Sr2PdCd (P4/mmm)
functional: PBEsol
V/N: 27.7 Å^3/atom

Sc₄IrAg₂Zn (R3̄m, rhombohedral)
functional: PBEsol
V/N: 18.2 Å^3/atom

TaSn₄S₆Se₄ (P3m1, trigonal)
functional: HSE06+D3(BJ)
V/N: 22.1 Å^3/atom

FePtPdNi (Pmm2, orthorhombic), -2.4% (100) biaxial strain
functional: PBEsol
V/N: 12.8 Å^3/atom

CdSnBi₂ (Fm3̄m, cubic), under 1.5 GPa pressure
functional: MS-PBEl
V/N: 27.4 Å^3/atom

K₂MgCl₂Br₂ (I4/mmm, tetragonal)
functional: vdW-DF-cx
V/N: 29.2 Å^3/atom

CoAu7 (Fm-3m)
functional: EAM (force field)
remark: not the ground state
V/N: 16.3 Å^3/atom

Ge₂Sn₉C₅ (R3m, rhombohedral)
functional: PET-OMAD-S (machine-learned potential)
V/N: 19.5 Å^3/atom

Co₆NiTa₂V₂ (P3m1, trigonal)
functional: MACE-MPA-0 (machine-learned potential)
V/N: 12.7 Å^3/atom

Cs₂NaSbO₄ (I4̄, tetragonal), under 1.5 GPa pressure
functional: PET-OMat-S (machine-learned potential)
V/N: 21.7 Å^3/atom

TeAsI (P2₁/m, monoclinic), +1.2% (100) biaxial strain
functional: rev-vdW-DF2
V/N: 33.0 Å^3/atom

mu-Ta₇Co₆
functional: r²SCAN
V/N: 14.1 Å^3/atom

Nb₂VC (P6₃/mmc, hexagonal)
functional: r2SCAN-L
V/N: 14.5 Å^3/atom

alpha′-Ag₃In
functional: HSE06
V/N: 18.7 Å^3/atom
measured: volume = 17.79 Å³/atom (diffraction)

K₂BaIrO₄ (I4̄m2, tetragonal)
functional: HSE06
V/N: 17.8 Å^3/atom

stibivanite (Sb2VO5) (C2/c), spins alternating (001) planes
functional: r²SCAN
V/N: 14.8 Å^3/atom
measured: Sb2VO5 (C2/c): volume = 14.76 Å³/atom (diffraction)